DFT results

When Sn2Ge3SeTe4 in R3m (-1.6% biaxial strain in the (11-20) plane) is calculated with r²SCAN+rVV10, the cell volume per atom is 27.5 Å3/atom.
We ran HSEsol+SOC on Ge2MgS2Te in P3m1 and found that its cell volume per atom is 21.5 Å3/atom.
We ran GGA-PBEsol on Mg3CdIn2Bi2 in Fmmm and found that its cell volume per atom is 24.7 Å3/atom.
When Ta4GeSi7 in Pmm2 (keeping the W4GeSi7 lattice) is calculated with GGA-PBEsol, the theoretical E_gap is 0.00 eV.
When LaLu5WO12 in P1 is calculated with GGA-PBEsol, the low-frequency dielectric constant is 24.6.
We ran r²SCAN on Sn7Se2Te5 in C2/m (+4.5% shear strain between [100] and [010]) (remark: doubtful: differences from other cells or methods may come from unequal k-meshes, smearings or other settings) and found that its frequency of the lowest Γ-point optical mode (negative values denote imaginary frequencies) is -64.51 cm-1.
We ran GGA-PBEsol on Cd3ZnS3Te in Pm (+0.5% equibiaxial strain in (010)) and found that its E_strained − E_unstrained is 0.341 meV/atom and its average in-plane stress (σxx + σyy)/2 (tensile > 0) is 0.431 GPa.
When Fr2NbSeICl4 in I4mm is calculated with r²SCAN, the enthalpy of formation is -1.71 eV atom⁻¹.
When TlSe-type InGaSe2 is calculated with Hartree-Fock, the cell volume per atom is 31.4 Å3/atom.
We ran HSE06 on TiSi3C4 in P3m1 (+2.4% uniaxial deformation along [0001], cell otherwise fixed) and found that its theoretical minimum direct band gap is 2.057 eV.
When TaZrB4 in P6/mmm is calculated with PET-OMAD-S (machine-learned potential), the enthalpy of formation is -0.92 eV atom⁻¹.
We ran HSE06 on Ag2ZnSnS4 in I-4 (remark: without LO-TO splitting) and found that its highest optical phonon frequency at Γ is 346 cm-1.
We ran r²SCAN on LiLa2NbO6 in P21/c (remark: without LO-TO splitting) and found that its highest optical phonon frequency at Γ is 717 cm-1.
When CsK2Na2H5 in C2/m is calculated with LDA, the enthalpy of formation is -0.13 eV atom⁻¹.
We ran HISS+SOC on V2Ru in P-3m1 and found that its electronic density of states near the Fermi level (within about 0.2 eV) is 0.278 states/eV per atom.
When SnGe2Si2 in Imm2 is calculated with r²SCAN-L, the enthalpy of formation is 0.09 eV atom⁻¹.
When ε-Ti2N in P42/mnm (+0.75% uniaxial strain along [110]) is calculated with r²SCAN-L, the cell volume per atom is 12.4 Å3/atom. Experiment gives unstrained Ti2N (P42/mnm) a volume of 12.37 Å³/atom (diffraction).
We ran r²SCAN on YPt2Cu in I4/mmm and found that its cell volume per atom is 16.9 Å3/atom.
When KAu in Cmcm is calculated with SCAN (remark: doubtful: it includes the strain energy of another functional's geometry), the enthalpy of formation is -0.42 eV atom⁻¹.
When Sr2AlNbO6 in Fm-3m (+2% equibiaxial strain in (111)) is calculated with HSE06, the cell volume per atom is 12.1 Å3/atom.
We ran r²SCAN on In3Al4P7 in R3m (+3.6% uniaxial strain along [1-100]) and found that its E_strained − E_unstrained is 10.25 meV/atom and its uniaxial stress σ (positive in tension) is 4.057 GPa.
We ran GGA-PBEsol on Cs2RbI3 in P-3m1 and found that its theoretical E_gap is 3.84 eV.
When chalcopyrite ZnGeAs2 (pressurized to 2 GPa) is calculated with GGA-PBEsol (remark: without LO-TO splitting), the highest optical phonon frequency at Γ is 277 cm-1. In experiments on ZnGeAs2 (I-42d) at ambient pressure, the highest zone-centre phonon is 276 cm⁻¹ (room-temperature micro-Raman).
When CuAl3P2Se2 in P-4m2 (+2% equibiaxial strain in (001)) is calculated with r²SCAN, the out-of-plane strain normal to (001) is -2.245 %.
When InAl5N4As2 in R3 is calculated with r²SCAN (remark: without LO-TO splitting), the highest optical phonon frequency at Γ is 812 cm-1.
When Ca4Au2AsP in P2/m is calculated with PET-OMat-S (machine-learned potential), the enthalpy of formation is -0.93 eV atom⁻¹.
When gamma′-GaSe (-4.5% equibiaxial strain in (0001)) is calculated with rev-vdW-DF2, the E_strained − E_unstrained is 38.77 meV/atom and the average in-plane stress (σxx + σyy)/2 (tensile > 0) is -5.735 GPa.
We ran GGA-PBEsol on CaYS2 in P4/mmm and found that its enthalpy of formation is -2.18 eV atom⁻¹.
We ran SevenNet-l3i5 (machine-learned potential) on Ag3In2GaO6 in C2/m and found that its cell volume per atom is 14.4 Å3/atom.
We ran GGA-PBEsol on In3AlAs4 in P3m1 (+0.75% equibiaxial strain in (0001)) (remark: without LO-TO splitting) and found that its highest optical phonon frequency at Γ is 342 cm-1.
We ran HSE06 on ZrSn6 in Fm-3m (keeping the ZrIn6 lattice) and found that its theoretical E_gap is 0.00 eV.
We ran PET-OMat-S+D3(BJ) (machine-learned potential) on monoclinic SiAs (remark: without LO-TO splitting) and found that its highest optical phonon frequency at Γ is 508 cm-1.